Simulation summary

AlSb | PBE (remark: without LO-TO splitting) | highest phonon wavenumber at q = 0 (without LO–TO splitting): 305 cm^-1; vs lab value: highest zone-centre phonon 319 cm⁻¹ (infrared reststrahlen reflectivity)